crystal & symmetry & system & experimental value & functional & remark & result \\
\hline
ordered LiIn$_{0.5}$Ga$_{0.5}$Se$_2$ & #82 & neutral Ga antisite on the Li site (Ga$_\text{Li}$) (site 1 of 2), 40-site supercell & - & PBE0 & doubtful & calculated largest energy gap near the Fermi level 2.036 eV \\
SnPtS & #29 & neutral Sn antisite on the Pt site (Sn$_\text{Pt}$), 24-site supercell & - & DD-RSH-CAM & - & calculated largest energy gap near the Fermi level 0.263 eV; calculated E$_{gap}$ (HOMO-LUMO) 0.263 eV \\
NbBaO$_3$ & #194 & Sb substituting for Nb (Sb$_\text{Nb}$), substituted fraction x = 1/8 & - & r2SCAN+D3(BJ) & - & calculated largest energy gap near the Fermi level 0.899 eV; calculated E$_{gap}$ (HOMO-LUMO) 0.308 eV \\
ordered GaAs$_{0.625}$Sb$_{0.375}$ & #25 & Te substituting for As (Te$_\text{As}$) (site 1 of 4), substituted fraction x = 1/10 & - & HSE & - & calculated largest energy gap near the Fermi level 0.486 eV; calculated E$_{gap}$ (HOMO-LUMO) 0.000 eV \\
ordered Sc$_{0.375}$In$_{0.375}$Ga$_{0.25}$N & #6 & - & - & N12 & - & calculated largest energy gap near the Fermi level 1.403 eV; calculated E$_{gap}$ (HOMO-LUMO) 1.403 eV \\
PbSe2 & Pnnm & - & - & TM & - & calculated largest energy gap near the Fermi level 0.354 eV; calculated E$_{gap}$ (HOMO-LUMO) 0.354 eV \\
Na2SnF6 & P-31m & - & - & HSE & - & calculated largest energy gap near the Fermi level 7.729 eV; calculated E$_{gap}$ (HOMO-LUMO) 7.729 eV \\
LiAlTe2 & I-42d & Cd substituting for Al, 1 in 16 & - & r²SCAN & - & calculated largest energy gap near the Fermi level 2.711 eV; calculated E$_{gap}$ (HOMO-LUMO) 0.000 eV \\
InNaSi$_2$O$_6$ clinopyroxene & - & B substituting for Si (B$_\text{Si}$), substituted fraction x = 1/8 & - & HSE12s & doubtful & calculated largest energy gap near the Fermi level 3.465 eV \\
inverse perovskite Ba$_3$SiO & - & - & band gap 0.62 eV (orthorhombic inverse perovskite, ceramic, 300 K, diffuse reflectance) & B1WC & - & calculated largest energy gap near the Fermi level 0.957 eV; calculated E$_{gap}$ (HOMO-LUMO) 0.957 eV \\
monoclinic AgCNS & - & Bi substituting for S (Bi$_\text{S}$), substituted fraction x = 1/8 & AgCNS (C2/c): band gap 3.4 eV (powder, nanostructure, diffuse reflectance) & vdW-DF2 & - & calculated largest energy gap near the Fermi level 1.518 eV; calculated E$_{gap}$ (HOMO-LUMO) 0.098 eV \\
In2Al3As4Sb & I-4m2 & - & - & HSE & - & calculated largest energy gap near the Fermi level 1.357 eV; calculated E$_{gap}$ (HOMO-LUMO) 1.357 eV \\
Al$_6$GaYN$_8$ & #111 & Ca substituting for Y (Ca$_\text{Y}$), substituted fraction x = 1/4 & - & r²SCAN & - & calculated largest energy gap near the Fermi level 3.017 eV; calculated E$_{gap}$ (HOMO-LUMO) 0.000 eV \\
BiLuSr$_2$O$_6$ & #14 & Y substituting for Lu (Y$_\text{Lu}$), substituted fraction x = 1/4 & - & HSE & - & calculated largest energy gap near the Fermi level 3.644 eV; calculated E$_{gap}$ (HOMO-LUMO) 3.644 eV \\
black P & Cmce & C substituting for P, 1 in 24 & undoped P (black phosphorus (orthorhombic), Cmce): band gap 0.33 eV (4.4 K, scanning tunneling spectroscopy) & HSE06+D3(BJ) & - & calculated largest energy gap near the Fermi level 0.331 eV; calculated E$_{gap}$ (HOMO-LUMO) 0.000 eV \\
V$_3$Ba$_2$O$_9$ & #4 & P substituting for vanadium (P$_\text{V}$) (site 1 of 3), substituted fraction x = 1/6 & - & r²SCAN & - & calculated largest energy gap near the Fermi level 1.016 eV; calculated E$_{gap}$ (HOMO-LUMO) 0.803 eV \\